Computed values

According to PBEsol, Cu5Pt (P-3m1, #164) has a volume of 12.2 Å³ per atom. At the r2SCAN level, HfZrTi2Se8 (C222) (-1.5% biaxial strain in the (010) plane) shows a volume of 24.6 Å³ per atom. At the PBE+D3(BJ) level, Mo3WS6Se2 (Cm, #8) shows a computed smallest direct gap of 1.363 eV. At the SevenNet-0 (machine-learned potential) level, KFeF3 (Pm-3m) (remark: not the ground state) shows a volume of 14.6 Å³ per atom. When KFeF3 (Pm-3m) is measured, the volume is 13.98 Å³/atom (diffraction). At the r2SCAN+rVV10 level, an ultrathin sheet of Pb3CaI8 (+0.75% equibiaxial in-plane strain) shows an energy relative to the unstrained cell of 0.463 meV/atom and a mean in-plane stress, positive in tension of 0.163 N/m. At the PBE+D3(BJ) level, LiHS (Pmc21, #26) (under uniaxial strain of -1% in the [010] direction) shows a volume of 14.8 Å³ per atom. When unstrained LiHS (Pmc21) is measured, the volume is 15.81 Å³/atom (diffraction). At the r2SCAN+D4 level, Ag4SrCTe (R3m, #160) shows a density of states within about 0.2 eV of the Fermi level of 0.235 states/eV per atom. At the PBEsol level, an ultrathin sheet of MoS2 (+0.5% equibiaxial in-plane strain) shows an energy relative to the unstrained cell of 0.513 meV/atom and a mean in-plane stress, positive in tension of 0.727 N/m.